DFT results

| Formula | Space group | Case | Functional | Remark | Mean atomic volume [Å³/atom] | experiment |
|---|---|---|---|---|---|---|
| MnCo<sub>2</sub>Zn | Fm-3m, no. 225 | - | hybrid DFT (HSE06) | doubtful | 14 | - |
| In<sub>3</sub>Al<sub>2</sub>Sb<sub>3</sub>As<sub>2</sub> | Cm, no. 8 | - | DFT (r2SCAN) | - | 30 | - |
| VRh | P4/mmm | +1% uniaxial strain along [100] | DFT-PBEsol | - | 13 | unstrained VRh (P4/mmm): volume = 13.58 Å³/atom (diffraction) |
| A15 V<sub>3</sub>Pd | - | uniaxially strained by +1% along [111] | DFT-PBEsol | - | 13 | unstrained V3Pd (Pm-3n): volume = 14.07 Å³/atom (diffraction) |
| HfTa<sub>2</sub>VC<sub>3</sub> | R3m, no. 160 | ε<sub>biax</sub> = +2% in the (0001) plane | DFT-PBEsol | - | 12 | - |
| PbTiGe<sub>2</sub>O<sub>7</sub> | C2, no. 5 | - | DFT (r2SCAN) | - | 13 | - |
| Ga<sub>2</sub>S<sub>3</sub> | R-3m, no. 166 | external pressure of 6 GPa | PET-OMAD-S+D3(BJ) (machine-learned potential) | - | 16 | Ga2S3 (Cc) at ambient pressure: volume = 21.34 Å³/atom (294 K, diffraction) |
| WGe2 | I4/mmm | +3.6% biaxial strain in the (001) plane | DFT-PBEsol | - | 16 | - |
| K<sub>2</sub>SrCd<sub>2</sub>Te<sub>4</sub> | C2/m, no. 12 | - | DFT (r2SCAN) | - | 37 | - |
| ZrIrGa<sub>5</sub> | P4/mmm, no. 123 | ε<sub>biax</sub> = +1% in the (001) plane | DFT-PBEsol | - | 17 | - |
| BN | P-6m2, no. 187 | uniaxially strained by +1% along [1-100] | GFN1-xTB (tight binding) | - | 9 | unstrained BN (F-43m): volume = 5.91 Å³/atom (diffraction) |
| C<sub>6</sub>H<sub>6</sub>INO | P2<sub>1</sub>, no. 4 | external pressure of 0.5 GPa | rVV10 | - | 11 | - |
| MgSnCSe | Pmm2, no. 25 | - | DFT (r2SCAN) | - | 21 | - |
| alpha-TiAu | - | ε<sub>biax</sub> = +3% in the (110) plane | PET-OMAD-S (machine-learned potential) | - | 17 | unstrained TiAu (Pm-3m): volume = 17.23 Å³/atom (diffraction) |
| Pd<sub>4</sub>Ni | R-3m, no. 166 | FM spin arrangement | BEEF-vdW | - | 15 | - |
| Ag<sub>4</sub>Cl<sub>2</sub>IBr | I-4, no. 82 | - | DFT-PBEsol | - | 28 | - |